Computed values

| crystal | symmetry | case | theory | remark | result | experiment |
|---|---|---|---|---|---|---|
| Ti2CuIn | P4/mmm | (102) surface | r2SCAN+rVV10 | - | workfunction 4.2 eV | - |
| NbCoB2 | Pnma | (410) surface, no spin | DFT-PBEsol | - | workfunction 4.5 eV | - |
| In24NbAs7O56 | C2 | - | DFT-r2SCAN | - | magnetic moment per atom 0.0 μB per atom | - |
| LiBiO2 | Pbcm | - | DFT-r2SCAN | - | atomic volume 16 Å3/atom | LiBiO2 (Ibam): volume 14.51 Å³/atom (diffraction) |
| monoclinic ordered Sb2Te1.5Se1.5 | Cm | - | DFT-HSE06 | - | calculated Eg^dir 0.23 eV; calculated band gap with SOC 0.06 eV | Sb2Te1.5Se1.5 (alloy): optical gap 0.09 eV (optical properties) |
| pyrochlore La2Hf2O7 | Fd-3m | - | r2SCAN+rVV10 | - | magnetic moment per atom 0.0 μB per atom | - |
| hexagonal intermetallic Zr3Nb2Ga3 | P63/mcm | - | DFT-r2SCAN | - | mass per unit volume 7.35 g/cm3; cohesive energy 5.38 eV/atom; density of states at the Fermi level 0.454 per eV per atom | - |
| PtGeS | Pca21 | - | DFT-r2SCAN | - | atomic volume 17 Å3/atom | - |
| NaInAl2Te4 | I422 | - | r2SCAN+rVV10 | - | shear modulus μ 17 GPa; tensile modulus 41 GPa | - |
| monoclinic Sn5Te6 (tin telluride) | C2/m | - | r2SCAN+rVV10 | - | atomic volume 32 Å3/atom | - |
| monoclinic Rb2Zn2O3 (rubidium zinc oxide) | C2/m | - | DFT-HSE06 | - | calculated E_gap 3.1 eV | - |
| tetragonal Zr4CuGe (zirconium copper germanide) | I422 | (112) face | DFT-r2SCAN | - | specific surface energy 1.8 J m-2 | - |
| hexagonal Mn3N (manganese nitride) | P6322 | (10-10) face | DFT-r2SCAN | - | workfunction 3.4 eV | - |
| NpPd3 | Pm-3m | - | DFT-r2SCAN | - | mass per unit volume 13.15 g/cm3; signed distance to the hull of all other phases (positive above) 9 meV per atom; cohesive energy 4.89 eV/atom; density of states at the Fermi level 0.41 per eV per atom | - |
| hexagonal BaNbS3 (barium niobium sulfide) | P63/mmc | - | DFT-r2SCAN | - | ΔEf -1.7 eV/atom | - |
| monoclinic intermetallic CeCoAl | C2/m | - | DFT-r2SCAN | - | compression modulus 87 GPa | - |
| orthorhombic Ho2Co2SnC (holmium cobalt tin carbide) | Immm | - | DFT-r2SCAN | 4f moments left out | magnetic moment per atom 0.0 μB per atom | - |
| K2WO4 | C2/m | (001) surface | r2SCAN+rVV10 | - | specific surface energy 0.3 J m-2 | - |
| L12 Al3Hf | - | Mg interstitial | DFT-r2SCAN | sensitive to the k-mesh | E_bind (single Mg interstitial) -3.66 eV; single-Mg insertion potential -1.83 V | - |
| tetragonal Ti2Si (titanium silicide) | I4/mcm | (112) face | DFT-r2SCAN | - | specific surface energy 2.4 J m-2 | - |
| trigonal intermetallic Mn6Co5Ga (11-20) surface | P3m1 | - | DFT-r2SCAN | - | workfunction 4.5 eV | - |
| rhombohedral ScNi6Ge4 (scandium nickel germanide) | R-3m | (10-11) face | DFT-r2SCAN | on (10−11), C next to Ni, O to Ni and Sc | CO2 dissociated-state energy with the fragments next to each other (r2SCAN meta-GGA) -1.24 eV | - |
| monoclinic Ba8PbW16O72Te7 | Cm | - | DFT-r2SCAN | - | atomic volume 15 Å3/atom | - |
| triclinic Mg16Nb31VO96 (magnesium niobium vanadium oxide) | P1 | - | DFT-r2SCAN | - | ΔEf -3.0 eV/atom | - |